First-principles data

[DFT-r2SCAN] hexagonal Zr6NiBi2 (10-10) in P-62m, top layer Zr, then Bi: work function = 3.88 eV
[r2SCAN+rVV10] monoclinic Sb2AsSe (201) in Cm, top layer Se, then As: work function = 4.89 eV
[DFT-r2SCAN] Sr2Pt3In4 in P-62m, (21-30) surface, ending in 2 Sr (out of Sr2Pt) over Pt, In (out of SrPtIn), Pt (out of SrPtIn), In, Pt, In, In (out of PtIn), PtIn (out of PtIn2), In, In, 2 In, Pt and Sr: work function = 3.08 eV
[DFT-r2SCAN] tetragonal Er5Au2Bi (101) in I4/mcm, top layer a half-occupied layer of Er, then Er and Er: work function = 2.99 eV
[DFT-r2SCAN] tetragonal LaPtGa2Ge (112) in I4mm, top layer Pt, then LaGa2: work function = 3.97 eV
[DFT-r2SCAN] tetragonal ZrTi3Cu2 (100) in P4mm, top layer Ti2Cu, then ZrTiCu: work function = 3.62 eV
[DFT-r2SCAN] monoclinic Ti6CO3N2 (100) in C2/m, top layer Ti, then TiON: work function = 2.18 eV
[DFT-r2SCAN] tetragonal UAsP (101) in P4/nmm, top layer P, then As: work function = 4.87 eV
[DFT-r2SCAN] monoclinic Zr6C3N2 (131) in C2/m, top layer Zr6C3N2, then Zr6C3N2: work function = 3.10 eV
[DFT-r2SCAN] padmaite (BiPdSe), (111)-oriented surface, top layer 3 Se, then 3 Bi: work function = 5.33 eV
[DFT-r2SCAN] tetragonal ThIr2Si2 (001) in P4/nmm, top layer Si, then 2 Ir: work function = 4.79 eV
[DFT-r2SCAN] orthorhombic ZrCoSi (100) in Pnma, top layer 2 Zr, then Co: work function = 3.27 eV
[DFT-r2SCAN] orthorhombic NbH (111) in Cccm, top layer H, then 2 Nb: work function = 4.21 eV
[DFT-r2SCAN] hexagonal RhPb (10-10) in P6/mmm, top layer a half-occupied layer of RhPb, then Pb: work function = 3.97 eV
[r2SCAN+rVV10] simple cubic Bi (110), top layer a half-occupied layer of Bi, then Bi: work function = 4.13 eV; vs experiment: Bi (R-3m): work function = 4.22 eV (relatively uncertain, photoemission)
[DFT-r2SCAN] Mo in Im-3m, (110) surface, ending in Mo over Mo: work function = 4.58 eV; vs experiment: work function = 4.95 eV ((110) face)